Computed values

Crystal & Symmetry & System & observed & Functional & Result \\
\hline
YBiTe3 & No. 160 & point defect V(Bi) (q = 0), bismuth chemical potential at its upper limit & - & r2SCAN+rVV10 & formation enthalpy 2.4 eV \\
orthorhombic BaTiO3 & - & - & - & HSE06 & magnetic moment per atom 0.0 Bohr magnetons per atom \\
Ti2SbTe2 & R-3m & (0001) surface & - & r2SCAN+D4 & γ_surf 0.2 J m-2 \\
CuCdAlTe3 & No. 8 & - & - & r2SCAN+rVV10, without spin-orbit coupling, averaged at 300 K, over all directions & direction-averaged hole mass 0.45 m₀ \\
Sr20Au7ScO32 & I-42m & - & - & r2SCANh & mean atomic volume 15 Å³/atom \\
Na3ScBr6 & P-31c & - & - & derived from HSE06, and from the study of self-trapping (r2SCAN+rVV10, with the carrier's self-interaction removed) & calculated band gap Eg less the depth of the STH state 2.43 eV \\
BiPt2O4 & No. 2 & - & - & r2SCAN & mean atomic volume 13 Å³/atom \\
Sc2V2O7 & No. 12 & (010) surface plane & - & r2SCAN+U+rVV10 & γ_surf 1.1 J m-2 \\
NaPr2MnTi2O9 & No. 1 & - & - & r2SCAN+U & D_calc 5.66 g/cc; E_compound − E_competing phases 22 meV/atom \\
ZrGe2O6 & Pbcn & - & - & r2SCAN+rVV10 & mean atomic volume 10 Å³/atom \\
Pt7Cu & Fm-3m & (331) surface & - & r2SCAN & γ_surf 2.0 J m-2 \\
YNiAg & No. 63 & (130) surface plane, spin-restricted & - & r2SCAN & WF 3.5 eV \\
RuSn & No. 221 & (110) surface plane & - & r2SCAN & WF 4.6 eV \\
PdIn & Pm-3m & - & formation enthalpy = -122.8 kJ/mol (powder, 320 K, liquid-tin solution calorimetry) & r2SCAN & formation enthalpy -0.6 eV/atom \\
SrMg6Zn3 & No. 12 & - & - & r2SCAN+rVV10 & magnetic moment per atom 0.0 Bohr magnetons per atom \\
HgIn2S4 thiospinel & - & - & - & the study of doping limits (r2SCAN+rVV10, against HSE06's band edges) & n-type dopability limit below the conduction-band minimum (CBM) -0.599 eV; VBM-referenced Fermi energy at the hole-doping limit 1.11 eV \\
C6O3N6 & P63/m & Bi on C's site & - & the study of a defect in HSE06 (with r2SCAN+rVV10's lattice and size correction) & HSE06 donor charge transition level below the conduction band minimum 1.59 eV; HSE06 acceptor ionisation energy of the defect, measured from the top of the valence band 3.22 eV; min(ET − EV, EC − ET) for the deepest defect level in HSE06 1.66 eV \\
Cu4In3AlSe8 & No. 1 & (001) surface plane & - & r2SCAN+rVV10 & EA (semi-local DFT) 4.84 eV; semilocal IP 5.17 eV \\
Ti2TaSi2 & P4/mbm & (001) surface & - & r2SCAN & Ead (intact H2O, r2SCAN) -1.03 eV \\
Ca3GaN3 & No. 176 & - & - & HSE06 & calculated Eg^dir 2.14 eV \\
CsMg4P3 & No. 123 & (100) surface plane, against: water & - & band alignment (HSE06, as a correction to r2SCAN+rVV10) & height of the HSE06 conduction band edge above the water reduction level at pH 7 0.73 eV; OER driving force of photogenerated holes at pH 7 from HSE06 0.07 eV; limiting margin by which the HSE06 band edges straddle the water redox potentials at pH 7 0.07 eV \\
pavonite (AgBi3S5) & - & (001) surface plane & - & r2SCAN+rVV10 & γ_surf 0.5 J m-2 \\
YCoSn & Pnma & (101) surface & - & r2SCAN & WF 3.4 eV \\
Ba3Fe2O6 & No. 139 & (001) surface plane & - & r2SCAN+rVV10 & ionization potential (IP) 3.3 eV \\